DFT results

* ordered Ge0.8Sn0.2 in Imm2, #44: r2SCAN meta-GGA density of states within about 0.4 eV of the Fermi level 0.035 states/eV per atom, highest zone-centre vibration of the computed cell 280.6 cm⁻¹
* PtSnS2Se2 in Pm, #6: rev-vdW-DF2 mean electron mass 0.49 m_e
* MoTaSe4 in P-6m2, #187, neutral Mo-site vacancy, 24 atoms/cell: DFT-LDA density of states within about 0.4 eV of the Fermi level 0.688 states/eV per atom
* CuCrS2 (copper chromium disulfide) in R3m, #160: WC largest spin moment on one atom 2.872 μB; vs lab value: ordered moment = 2.37 μB (for Cr, by neutron diffraction)
* NbLaPb2S3O3 in Pmm2, #25: GGA-PBEsol energy of formation -1.60 eV/atom
* SiC (silicon carbide) in R3m, #160, (11-20) facet, t_film = 7.7 Å: GGA-PBEsol surface energy 2.88 J/m2; vs lab value: SiC (hexagonal, P63mc): mean surface energy = 3 J/m²
* dhcp Al in P63/mmc, (0001) surface, 16.4 Å film: SCAN work function 4.07 eV; vs lab value: Al (Fm-3m): work function = 4.28 eV (clean metal electrode)
* Zn6S4SeTe in P3m1, #156: GGA-PBEsol lattice constant a 3.902 Å, lattice constant c 19.18 Å
* Ta2O5 (tantala) in Cmmm, #65, (010) facet, t_film = 19.5 Å: GGA-PBEsol mean distance to the nearest neighbour 1.929 Å, distance between the film's outermost nuclei 17.50 Å, shortest distance between two atoms 1.876 Å
* zinc-blende SiGe in F-43m, (110) surface, 3.9 Å film, hydrogen-capped: PBE0@PBE theoretical band gap 3.54 eV; vs lab value: Si0.5Ge0.5 (alloy, amorphous): optical gap = 1.43 eV (film, hydrogenated a-Si,Ge:H, about 50 at.% Ge, magnetron sputtered, Tauc plot)
* chalcopyrite copper gallium selenide, (110) facet, t_film = 7.8 Å: PBE+D3(BJ) theoretical smallest direct gap 1.179 eV; vs lab value: bulk CuGaSe2 (chalcopyrite, I-42d): band gap = 1.68 eV
* Mg2Ba, (10-10)-oriented film, thickness ≈ 11 Å, In substituted for the outermost Mg: DFT-LDA density of states within about 0.2 eV of the Fermi level 0.934 states/eV per atom
* TaP4 in P4/mmm, #123, (101) facet, t_film = 5.4 Å: GGA-PBEsol work function 4.71 eV
* HfO2 in P-3m1: PBE+D3(BJ) lattice constant a 3.227 Å, lattice constant c 4.633 Å, density 8.365 g/cm³, mean distance to the nearest neighbour 2.098 Å, mean spacing of the layers 4.633 Å; vs lab value: HfO2 (phase not stated): density = 10 g/cm³
* ordered LiCl0.5I0.5 in R-3m, #166, (11-20) facet, t_film = 4.0 Å: HSE06 hybrid DFT theoretical smallest direct gap 5.359 eV
* InAs (indium(III) arsenide), (10-10)-oriented film, thickness ≈ 8 Å, Sb substituted for the outermost As: HSE06@PBE electron affinity 3.78 eV
* Mo2Co2Ni in I4/mmm: r2SCAN meta-GGA density of states within about 0.4 eV of the Fermi level 0.829 states/eV per atom, spin polarisation near the Fermi level -35.29 %, largest spin moment on one atom 1.764 μB
* Cu2Co in C2/m, #12, (110) facet, t_film = 4.7 Å: r2SCAN meta-GGA density of states within about 0.2 eV of the Fermi level 0.510 states/eV per atom, spin polarisation near the Fermi level -35.44 %, largest spin moment on one atom 2.055 μB
* TiGeO4 in Cmmm, #65, neutral Ge-site vacancy, 24 atoms/cell: GGA-PBE (remark: doubtful) largest spin moment on one atom 0.824 μB
* WS2 (tungsten disulphide) in P6_3/mmc, #194, 2D sheet, thickness 1 layer: vdW-DF electron affinity 4.29 eV; vs lab value: WS2 (R3m): electron affinity = 3.62 eV (film, 1 layer, inverse photoemission with UPS)
* Mo2N (dimolybdenum nitride) in R-3m, #166, (10-11) facet, t_film = 7.3 Å: GGA-PBE work function 3.92 eV; vs lab value: Mo2N (phase not stated): work function = 5.33 eV
* beta-Ge3N4 in P63/m, neutral Ge vacancy, 28-atom cell: DFT-LDA (remark: doubtful: the moment doesn't fit the electron count, so bands are partly filled on this k-mesh) net spin moment of the cell 3.618 μB, largest spin moment on one atom 0.682 μB
* ZrOS (zirconium oxysulfide) in P3m1, #156, 2D sheet, 3L: rev-vdW-DF2 (remark: doubtful) work function 3.29 eV
* MoWS2Te2 in Cm, #8, 2D sheet, thickness 1 layer: r2SCAN+D3(BJ) theoretical smallest direct gap 1.249 eV